Simulation summary

With r2SCAN fit to orders, mean field, we obtain for Cr₂BaTe₄ (space group P2₁/m, no. 11) a mean-field Curie temperature from energy mapping of 369 K. With HSE06, we obtain for Hf7Ge2O18 (space group P321) a net spin moment of 0.0 μB per atom. Experiment gives Tl2TiGe3O9 (P63/m) a volume of 14.48 Å³/atom (diffraction). With r2SCANh, we obtain for Tl2TiGe3O9 (space group P63/m) an atomic volume of 15 Å³ per atom. With r²SCAN, we obtain for CuBa₂F₆ (space group Cmce, no. 64) (remark: the magnetic order is undecided) a largest local moment of 0.76 μB, a net magnetization of 0.09 T and an E(lowest non-FM order) − E(FM) of 0.0 meV per magnetic atom. Calculations on PdNiLiSi (space group F4̄3m, no. 216) with r²SCAN yield an elastic shear modulus of 48 GPa and a Young's modulus of elasticity of 132 GPa. Calculations on Fe₂Sc₄Si₃B (space group Cm, no. 8) with r²SCAN yield an atomic volume of 16 Å³ per atom. Calculations on MgLiRbSe₂ (space group I4̄m2, no. 119) with HSEsol yield an atomic volume of 26 Å³ per atom. With r²SCAN, we obtain for RuAgF₇ (space group Cm, no. 8) a formation energy from the elements of -1.7 eV atom⁻¹. When TaN (P-6m2) is measured, the bulk modulus is 351 GPa (powder, in situ high-pressure X-ray diffraction). Calculations on theta-TaN (spin polarization neglected) with r²SCAN yield a bulk modulus of 361 GPa. With r²SCAN, we obtain for PdRhSi (space group Pnma, no. 62) a formation energy from the elements of -0.8 eV atom⁻¹. With r²SCAN, we obtain for Nd2O2(O2) (space group C2/m) a calculated density of 6.70 g/cm^3. Calculations on AlInSiS₄ (space group I4̄, no. 82) with HSE06 yield a calculated minimum direct energy gap of 3.27 eV. With the RPA on formation and cohesion (on PBEsol's orbitals), we obtain for SnGaBa (space group P6̄m2, no. 187) (remark: from white Sn) a RPA energy of formation ΔE_f of -0.66 eV atom⁻¹. In the lab, Ag2CO3 (P21/m) shows a formation enthalpy of -505.8 kJ/mol (298 K). Calculations on monoclinic Ag₂CO₃ with PBE+D3 yield a formation energy from the elements of -0.7 eV atom⁻¹. Calculations on HgCu₂S₂ (space group P2₁/c, no. 14) with r²SCAN yield a bulk modulus of 78 GPa. With PBEsol, Reuss's bound at 300 K, we obtain for CuPN2 (space group I-42d) a B_R (300 K, PBEsol) of 214.9 GPa. Calculations on OsNiAs₄ (space group P2/m, no. 10) with r²SCAN yield a calculated density of 9.09 g/cm^3, a formation energy with respect to competing phases of 48 meV per atom, a cohesive energy E_c of 4.28 eV atom⁻¹ and a D(E_F) of 0.42 per eV per atom. With r²SCAN, we obtain for brannerite-type V₂ZnO₆ a net spin moment of 0.0 μB per atom. With r2SCAN+U, we obtain for CrAu₂F₇ (space group C2/m, no. 12) a calculated energy gap of 0.8 eV. In experiments on SbF3 (Ama2), the density is 4.38 g/cm³. With HSE06+D3, we obtain for SbF3 (space group R-3) a calculated minimum direct energy gap of 6.58 eV, a calculated density of 4.33 g/cm^3 and a formation energy with respect to competing phases of 49 meV per atom. Calculations on WPbS₂ (space group P6₃/mmc, no. 194) with r²SCAN yield a formation energy from the elements of -0.6 eV atom⁻¹. With r²SCAN, we obtain for Co₃UB₂ (space group P6/mmm, no. 191) a net spin moment of 0.3 μB per atom. With r2SCAN+rVV10, we obtain for YB₃H₁₂ (space group P4̄3m, no. 215) an atomic volume of 11 Å³ per atom. With r²SCAN, we obtain for Ir₇Np₁₂ (space group R3̄, no. 148) a formation energy from the elements of -0.4 eV atom⁻¹. With r2SCAN+rVV10, we obtain for LiFeCl3 (space group Amm2) a calculated density of 2.85 g/cm^3, a formation energy with respect to competing phases of 21 meV per atom and a cohesive energy E_c of 3.62 eV atom⁻¹. With r²SCAN, we obtain for L12 Pt₃Ni a calculated density of 18.73 g/cm^3, a formation energy with respect to competing phases of 10 meV per atom, a cohesive energy E_c of 5.51 eV atom⁻¹ and a D(E_F) of 1.30 per eV per atom. With r2SCAN+U, we obtain for MnMoO₅P (space group C2/c, no. 15) an atomic volume of 12 Å³ per atom. Experimentally, FeO (Fm-3m) has a cohesive energy of 4.84 eV per atom. Experimentally, FeO (wüstite, NaCl type, Fm-3m) has a density of 5.7 g/cm³ (iron-deficient Fe1-xO). Calculations on FeO (space group P4/nmm, no. 129) with PBE yield a calculated density of 6.07 g/cm^3, a formation energy with respect to competing phases of 237 meV per atom, a cohesive energy E_c of 4.88 eV atom⁻¹ and a D(E_F) of 0.49 per eV per atom. Calculations on MnLa₃Si₆ (space group Cmcm, no. 63) with r²SCAN yield a formation energy from the elements of -0.7 eV atom⁻¹. In experiments on MnFe2O4 (jacobsite, Fd-3m), the density is 5.1 g/cm³. With r2SCAN+U, we obtain for MnFe2O4 (space group I212121) a calculated density of 4.93 g/cm^3 and a formation energy with respect to competing phases of 51 meV per atom. With r2SCAN+U+rVV10, we obtain for MnNiF₆ (space group R3̄, no. 148) a calculated density of 4.27 g/cm^3 and a formation energy with respect to competing phases of -87 meV per atom. With PBE, we obtain for SrCa(O2)3 (space group Pm-3) a calculated density of 3.65 g/cm^3, a formation energy with respect to competing phases of 57 meV per atom, a cohesive energy E_c of 4.17 eV atom⁻¹ and a D(E_F) of 0.32 per eV per atom.